Q: What does r2SCAN give for Zn2K3F7 (I4/mmm, #139)?
A: The formation energy from the elements is -2.86 eV atom⁻¹.

Task: estimate the r2SCAN result for RhFe3 (P4/mmm, #123).
Answer: compression modulus 203 GPa

Q: What does r2SCAN give for Al2Sr3As4 (C2/c, #15)?
A: The net magnetic moment μ is 0.00 μB per atom.

Q: What does r²SCAN, on the structure from HSE06, of the electrons alone, at long wavelengths give for ordered Ba0.5Ca0.5TiO3 (Amm2, #38)?
A: The n (r²SCAN) is 2.169 and the Δn (r2SCAN) is 0.146.

Q: What does r2SCAN give for the (103) Ru3CoY2Si4 surface (P-4m2, #115) (NM calculation)?
A: The γ_surf is 1.84 J/m2.

Task: estimate the r2SCAN result for the (105) AlTc2 surface (I4/mmm, #139).
Answer: E_vac − EF 4.38 eV

Task: estimate the Ziman's formula (on r²SCAN's electron-phonon coupling, with PBEsol's spin-orbit correction) result for ThLaN2 (R-3m, #166).
Answer: phonon-limited TCR at 300 K (r2SCAN, including any SOC correction) 0.407 % per K

Task: estimate the r2SCAN result for alpha-ditantalum carbide.
Answer: modulus of rigidity 149 GPa and Young's modulus (Y) 378 GPa

Q: What does r²SCAN+U give for Ni3Na2O6 (C2/m, #12)?
A: The modulus of rigidity is 66 GPa and the Young's modulus (Y) is 165 GPa.

Task: estimate the r2SCAN result for FeCr2Se4 (C2/m).
Answer: largest atomic magnetic moment 3.40 μB, net magnetization 0.00 T and energy change from FM to the most stable non-FM ordering -25 meV per magnetic atom
When it is measured, the ordered moment is 3.4 μB (monoclinic, for Fe, neutron diffraction).

Q: What does an index that was given by hand give for Pr2Li2Ge3 (Cmcm, #63) (gap: HSE06) (remark: with an index that was given by hand)?
A: The mask's best-focus shift between two pitches is 12.4 nm, the thickness giving an optical density (OD) of 3 at a wavelength of 193 nm is 75 nm, the photomask dense-line image contrast is 94.6 %, the index of refraction of the film at 193 nm is 1.08 and the k (film, λ = 193 nm) is 1.50.

Q: What does r2SCAN give for the (010) surface of MnNiSi2 (P21)?
A: The γ_surf is 1.68 J/m2.

Q: What does r²SCAN+rVV10 give for the (210) surface of AgMg2GaTe4 (Pmn21)?
A: The γ_surf is 0.40 J/m2.

Q: What does r²SCAN+U, with HSE06's ε∞ give for lithiophilite (lithium manganese(II) phosphate)?
A: The static k value is 9.3.

Task: estimate the r2SCAN result for GaCd2CuS4 (I-42m, #121).
Answer: modulus of rigidity 24 GPa and Young's modulus (Y) 65 GPa

Q: What does r2SCAN give for CuAu-type PtNi?
A: The compression modulus is 234 GPa.

Task: estimate the r2SCAN result for half-Heusler AuLiSb.
Answer: average volume per atom 21.6 Å³/atom

Task: estimate the HSE06 result for lead orthoarsenate (P2_1/c, #14).
Answer: average volume per atom 15.9 Å³/atom
Measurements on Pb3(AsO4)2 (P21/c) find a volume of 15.04 Å³/atom (diffraction).

Q: What does r2SCAN give for In2CuPS2 (I-4m2, #119)?
A: The net magnetic moment μ is 0.00 μB per atom.

Q: What does r²SCAN+rVV10 give for Ni2Te (P4/nmm, #129) (NM calculation)?
A: The compression modulus is 136 GPa.

Q: What does Boltzmann equation in the hybrid HSE06 give for AlSmCaO4 (I4mm, #107) (temperature: 300)?
A: The average κL at 300 K (HSE06, BTE) is 6.19 W/(m K), the smallest principal value of the HSE06 BTE lattice thermal conductivity tensor at 300 K is 5.34 W/(m K), the max/min LTC anisotropy at 300 K (DFT-HSE06 + BTE) is 1.24, the mean relative phonon linewidth at 300 K (BTE, HSE06) is 3.81 % and the fractional contribution of the wave-like channel to κph at T = 300 K (BTE, HSE06 force constants) is 10.33 %.

Q: What does r²SCAN+rVV10 give for In5Te (P-1, #2)?
A: The formation energy from the elements is -0.11 eV atom⁻¹.

Task: estimate the Meep, on r²SCAN result for ZrSc8N6 (R-3, #148) (gap: HSE06).
Answer: mask's best-focus shift between two pitches 6.4 nm and photomask dense-line image contrast 99.1 %

Task: estimate the HSE06 result for lanthanum magnesium borate (P2_1/c, #14).
Answer: calculated band gap 7.80 eV